zinc-blende BeS in F-43m, at 12 GPa
functional: revPBE
volume per atom: 13.3 Å^3/atom

Ni3O in P6322
functional: GGA-PBE
remark: doubtful
volume per atom: 10.6 Å^3/atom

hexagonal B$_{2}$Mg, under 20 GPa pressure
functional: PET-OMat-S (machine-learned potential)
volume per atom: 8.6 Å^3/atom
measured: B2Mg (P6/mmm) at ambient pressure: volume 9.68 Å³/atom (diffraction)

orthorhombic AlInN$_{4}$Sc$_{2}$ in No. 65
functional: AM05
volume per atom: 10.8 Å^3/atom

hexagonal GaTi$_{2}$ in No. 194
functional: GGA-PBEsol
volume per atom: 15.6 Å^3/atom
measured: volume 16.15 Å³/atom (diffraction)

tetragonal AlCu in No. 123
functional: PET-OMAD-S (machine-learned potential)
volume per atom: 13.0 Å^3/atom
measured: AlCu (C2/m): volume 14.03 Å³/atom (diffraction)

cristobalite-type BPO4 in I-4
functional: PET-OMAD-S (machine-learned potential)
volume per atom: 10.7 Å^3/atom
measured: volume 10.38 Å³/atom (diffraction)

bcc Rb, +0.8% (001) biaxial strain
functional: r²SCAN
remark: doubtful: the k-mesh, or the interpolation on it, may be too coarse
volume per atom: 95.0 Å^3/atom
measured: unstrained Rb (Im-3m): volume 87.10 Å³/atom (5 K, diffraction)

zinc-blende AlP in F-43m, -1% uniaxial strain along [111]
functional: GGA-PBEsol
volume per atom: 20.3 Å^3/atom

hexagonal close-packed Tc
functional: LAK
volume per atom: 14.8 Å^3/atom
measured: volume 14.30 Å³/atom (diffraction)

tetragonal CaP$_{2}$Pd$_{2}$ in No. 139
functional: GGA-PBE
volume per atom: 16.9 Å^3/atom

rock-salt FNa in No. 225, -1% strain applied along the [111] axis
functional: GGA-PBE
volume per atom: 12.9 Å^3/atom
measured: unstrained FNa (Fm-3m): volume 12.44 Å³/atom (303 K, diffraction)

tetragonal Hf$_{2}$Ni in No. 140
functional: GGA-PBEsol
volume per atom: 17.3 Å^3/atom
measured: volume 17.95 Å³/atom (diffraction)

BAl3As4 in R3m
functional: LDA
volume per atom: 20.1 Å^3/atom

WC-type CMo, under 10 GPa pressure
functional: GGA-PBEsol
volume per atom: 9.9 Å^3/atom

Al3P2Sb in I-4m2, -0.8% biaxial strain in the (001) plane
functional: PBE+D3
volume per atom: 23.2 Å^3/atom

tetragonal C$_{3}$HfTi$_{2}$ in No. 139
functional: GGA-PBEsol
volume per atom: 10.7 Å^3/atom

Nb3WAl2C2 in P3m1
functional: PET-MAD-S 1.6 (machine-learned potential)
volume per atom: 14.2 Å^3/atom

tetragonal Ag$_{2}$AuIn in No. 123
functional: GGA-PBEsol
volume per atom: 17.8 Å^3/atom

tetragonal AlGaSb$_{2}$ in No. 115
functional: GGA-PBEsol
volume per atom: 29.0 Å^3/atom

CsCl-type MgPd
functional: r²SCAN
volume per atom: 15.7 Å^3/atom
measured: volume 15.19 Å³/atom (diffraction)

hexagonal CuRu$_{3}$ in No. 187
functional: r²SCAN
volume per atom: 13.2 Å^3/atom

cubic AsHgLi in No. 216
functional: PBEsol+D3
volume per atom: 20.1 Å^3/atom

rutile-type H$_{2}$Mg, under 7.5 GPa pressure
functional: rev-vdW-DF2
volume per atom: 9.2 Å^3/atom
measured: H2Mg (P42/mnm) at ambient pressure: volume 10.27 Å³/atom (diffraction)